{"formula": "Li₂SeTa₂Te₃", "sg": "P3m1", "case": "at 2 GPa", "xc": "r2SCAN", "calculated band gap [eV]": 0.72}
{"formula": "InScSe₆Zn₃", "sg": "R3", "xc": "HSE06", "calculated band gap [eV]": 2.41}
{"formula": "Ni3Co", "sg": "P63/mmc", "xc": "HISS", "remark": "doubtful: the run may have ended in a false, metastable or unconverged electronic or spin state", "net moment [μB per atom]": 1.07, "experimental value": "Ni3Co (Fm-3m): saturation moment per atom 0.9 μB (extrapolated to 0 K and infinite field, magnetic induction)"}
{"formula": "Hg₂PbTe₃", "sg": "Cmc2₁", "xc": "HSE06", "calculated smallest direct gap [eV]": 1.717}
{"formula": "MnSe₄Ti", "sg": "C2/m", "xc": "PBEsol", "calculated band gap [eV]": 0.00}
{"formula": "AuO₃Sm", "sg": "Pm-3m", "xc": "PBEsol+SOC", "remark": "doubtful", "density of states within about 0.2 eV of the Fermi level [states/eV per atom]": 1.793}
{"formula": "Cl₆LiOs", "sg": "R-3", "xc": "HSE06", "remark": "doubtful: two programs disagree under PBEsol", "density [g/cm³]": 3.565}
{"formula": "Ge3SnSe2Te2", "sg": "P4mm", "xc": "r2SCAN", "hole mass (harmonic mean over directions) [m_e]": 0.058}
{"formula": "MoPtTi", "sg": "Cmmm", "xc": "optB88-vdW", "density of states within about 0.2 eV of the Fermi level [states/eV per atom]": 0.881}
{"formula": "Pb6SSe4Te", "sg": "P3m1", "xc": "HSE06", "remark": "doubtful: it includes the strain energy of another functional's geometry", "energy of formation [eV per atom]": -0.57}
{"formula": "C₂₀H₁₇ClN₂O₄", "sg": "P1", "xc": "MVS", "remark": "doubtful", "hole mass (harmonic mean over directions) [m_e]": 6.884}
{"formula": "stishovite (SiO2)", "sg": "P42/mnm", "xc": "evGW0@r²SCAN", "calculated smallest direct gap [eV]": 8.770, "experimental value": "optical gap 8.75 eV (single crystal, 290 K, optical absorption threshold)"}
{"formula": "AlAs₈Ga₄In₃", "sg": "Pm", "case": "+1% (010) biaxial strain", "xc": "CAM-B3LYP", "calculated smallest direct gap [eV]": 2.840}
{"formula": "Mg₂O₆PbZr", "sg": "R3", "case": "(0001) biaxial strain, ε∥ = +3%, ε⊥ = 0", "xc": "TASK", "calculated band gap [eV]": 3.31}
{"formula": "As₄Ni₃PtTi₃", "sg": "Cm", "xc": "BEEF-vdW", "mean electron mass [electron masses]": 1.41}
{"formula": "CsH₃Sr", "sg": "Pm-3m", "xc": "SevenNet-0 (machine-learned potential)", "longitudinal speed of sound in a polycrystal [km/s]": 3.547, "transverse speed of sound in a polycrystal [km/s]": 2.093, "elastic Debye temperature [K]": 240.4}